We ran r2SCAN on F on O's site next to F on O's site in ZrSiO4 in I41/amd (remark: the host may rearrange around F_O(-1)) and found that its pair binding energy for F_O⁻ + F_O⁻ -> (F_O-F_O)²⁻ (positive = bound) is -0.28 eV.

We ran r2SCAN on amorphous TiO2 on monolayer MoSe2 (remark: a learned potential made the glass; this method failed its lab check) and found that its ρ (insulator) is 3.211 g/cc and its gate dielectric optical permittivity ε_opt is 4.547.

We ran r2SCAN on BaRhAsO6 in P312 and found that its Ba root mean square displacement (1D RMSD) at 298 K is 0.093 angstrom, its Rh root mean square displacement (1D RMSD) at 298 K is 0.067 angstrom, its As root mean square displacement (1D RMSD) at 298 K is 0.070 angstrom and its O root mean square displacement (1D RMSD) at 298 K is 0.090 angstrom.

When BST50 in Fm-3m, #225 (using the r²SCAN-relaxed structure) is calculated with G₀W₀@r²SCAN, plus r²SCAN's shift by spin-orbit coupling, the theoretical minimum direct band gap is 3.29 eV. Measurements on BaSrTi2O6 (alloy, Pm-3m) find a smallest direct gap of 3.96 eV (film, optical transmittance).

We ran r2SCAN on AgPdAuO4 in Imma, #74 and found that its electric field gradient V_zz at Au is 17.2 ×10²¹ V/m², its EFG asymmetry (Au) is 0.93, its magnitude of e²qQ/h at the Au site is 228 MHz and its highest-frequency Au NQR line is 129 MHz.

We ran r²SCAN with HSE06 band edges on a chlorine-for-oxygen substitution (Cl_O) in β-silver metavanadate in Cm, #8 (Wyckoff position 2a at (0.43, 0, 0.85), chemical potentials set by the host's decomposition phases) (remark: further charges may be stable) and found that its ΔH_f (E_F = E_VBM + E_g/2) is 1.10 eV.

When the 193Ir nuclear gamma resonance (NGR) spectrum of Zr2IrSi in P21/m, #11 is calculated with r2SCAN, the quadrupole splitting ΔE_Q of Ir is 2.19 mm/s, the electric field gradient V_zz at Ir is 13.9 ×10²¹ V/m² and the EFG asymmetry (Ir) is 0.32.

When a gadolinium-for-copper substitution (GdCu) in BaCu6Ge2S8 in Pbcm, #57 (8e position (0.44, 0.59, 0.55), grown under conditions most conducive to this defect) is calculated with r²SCAN with HSE06 band edges (remark: further charges may be stable), the charge-state +2 formation energy (E_F at the VB maximum) is 0.29 eV.

We ran r²SCAN with spin–orbit coupling on Ta4VFe3 in Pmmm, #47 and found that its orbital magnetic moment of vanadium with spins along [0 1 −0.57] is -0.052 μ_B and its orbital magnetic moment of vanadium with spins along [0 1 0.43] is -0.050 μ_B.

When lanthanum pentaphosphate in P21/c, #14 (for T = 300 K) is calculated with r2SCAN, the median v_g of heat-carrying phonons along the direction of lowest κ is 1.1 km s⁻¹ and the median lifetime of phonons carrying heat along the worst-conducting direction is 2.3 ps.

We ran r²SCAN with HSE06 band edges on a tungsten-for-tantalum substitution (WTa) in cubic double perovskite Ba2ScTaO6 (under the most favorable growth conditions for the defect) (remark: further charges may be stable) and found that its ΔH_f (E_F = E_VBM + E_g/2) is -1.09 eV.

When SrZrN2(10-14)/Gd2Sn2O7(110) is calculated with r²SCAN+rVV10, the interfacial dipole is -0.84 eV.

We ran r2SCAN on Pt2NiAl in I4/mmm, #139 and found that its 5d-projected local density of states at the Fermi level per eV per platinum atom is 0.38, its 3d-projected local density of states at the Fermi level per eV per nickel atom is 1.18 and its 3p-projected local density of states at the Fermi level per eV per aluminum atom is 0.18.

We ran r²SCAN with HSE06 band edges on a chlorine-for-oxygen substitution (Cl_O) in tetragonal scheelite BVO (under the most favorable growth conditions for the defect) and found that its ΔH_f (E_F = E_VBM + E_g/2) is 1.01 eV.

When TiVCrFe in P4mm, #99 is calculated with r²SCAN with spin–orbit coupling, the orbital contribution to the Ti magnetic moment with spins oriented along the c axis is -0.011 μ_B, the orbital contribution to the Cr magnetic moment with spins oriented along the c axis is -0.007 μ_B, the orbital contribution to the Fe magnetic moment with spins oriented along the c axis is 0.041 μ_B and the orbital contribution to the Ti magnetic moment with spins oriented along the a axis is -0.012 μ_B.

We ran r2SCAN on the 197Au Mössbauer spectrum of SrPdAuSn2 in P4/nmm and found that its quadrupole splitting ΔE_Q of Au is -0.46 mm/s, its electric field gradient V_zz at Au is -4.32 ×10²¹ V/m² and its EFG asymmetry (Au) is 0.00.

When SrRhTeO6 in P312, #149 is calculated with r2SCAN, the Sr root mean square displacement (1D RMSD) at 0 K is 0.041 angstrom, the Rh root mean square displacement (1D RMSD) at 0 K is 0.031 angstrom, the Te root mean square displacement (1D RMSD) at 0 K is 0.030 angstrom and the O root mean square displacement (1D RMSD) at 0 K is 0.056 angstrom.

When Ge on Dy's site in Dy2O3 in Ia-3 (site 8a at 0 0 0, in the growth that favours it most) is calculated with r²SCAN with HSE06 band edges, the ΔH_f (E_F = E_VBM + E_g/2) is 1.36 eV.

When the 189Os nuclear gamma resonance (NGR) spectrum of Rb2YOsO6 in Fm-3m, #225 is calculated with r2SCAN, the Os quadrupole coupling constant is 0.89 mm/s, the electric field gradient V_zz at Os is 1.26 ×10²¹ V/m² and the EFG asymmetry (Os) is 0.00.

We ran r²SCAN with HSE06 band edges on Sb on Ge's site in GeSi2O6 in C2/c and found that its (+/0) charge transition level above the VBM is 3.43 eV, its (+/0) charge transition level below the CBM is 3.20 eV, its (0/-) charge transition level above the VBM is 4.15 eV and its (0/-) charge transition level below the CBM is 2.48 eV.

When Ni3Cu4Zn in C2/m, #12 is calculated with r²SCAN with spin–orbit coupling, the magnetocrystalline anisotropy constant is 0.10 MJ/m³ and the E_MCA is 0.019 meV per magnetic atom.

We ran HSE06 on a disordered solid solution of Zn0.75Cd0.25SnAs2 in I-42d, #122 and found that its theoretical band gap with SOC is 0.53 eV and its theoretical bowing constant of the band gap is 0.11 eV.

When double perovskite Pr2MgIrO6 is calculated with r2SCAN, the electric field gradient V_zz at Ir is -28.7 ×10²¹ V/m² and the EFG asymmetry (Ir) is 0.15.

When the 197Au nuclear gamma resonance (NGR) spectrum of Mn3Pd3Au2 in Pmmm, #47 is calculated with r2SCAN, the quadrupole splitting ΔE_Q of Au is 0.97 mm/s, the electric field gradient V_zz at Au is 8.52 ×10²¹ V/m² and the EFG asymmetry (Au) is 0.69.

We ran r2SCAN on In3GaN4 in Cm and found that its effective mass of the electron polaron is 0.064 m_e and its hole polaron effective mass is 1.3 m_e.

When the 197Au Mössbauer spectrum of La3AuGeS7 in P63 is calculated with r2SCAN, the quadrupole splitting ΔE_Q of Au is 3.86 mm/s, the electric field gradient V_zz at Au is 36.4 ×10²¹ V/m² and the EFG asymmetry (Au) is 0.00.

We ran r2SCAN on IrZnIn in Pmmm, #47 and found that its electric field gradient V_zz at Ir is -15.1 ×10²¹ V/m², its EFG asymmetry (Ir) is 0.03, its magnitude of e²qQ/h at the Ir site is 298 MHz and its highest-frequency Ir NQR line is 149 MHz.

When NaHgSb in P63mc, #186 is calculated with r²SCAN+rVV10, the electric field gradient V_zz at Hg is 6.71 ×10²¹ V/m² and the EFG asymmetry (Hg) is 0.00.

When NiRh4Pt5 in Pmmm is calculated with r2SCAN, the electric field gradient V_zz at Ni is -2.26 ×10²¹ V/m², the EFG asymmetry (Ni) is 0.81 and the magnitude of e²qQ/h at the Ni site is 8.86 MHz.

When Zr2PdPtAl2 in P-6m2 is calculated with r2SCAN, the electric field gradient V_zz at Pt is 22.7 ×10²¹ V/m² and the EFG asymmetry (Pt) is 0.00.

We ran r²SCAN with spin–orbit coupling on W2Ni3Si in P63/mmc and found that its orbital contribution to the W magnetic moment with spins oriented along the c axis is -0.016 μ_B.

We ran r²SCAN with spin–orbit coupling on Sc3Fe8Zn in R3m and found that its orbital contribution to the Zn magnetic moment with spins oriented along the c axis is -0.003 μ_B and its orbital contribution to the Zn magnetic moment with spins oriented along the a axis is -0.003 μ_B.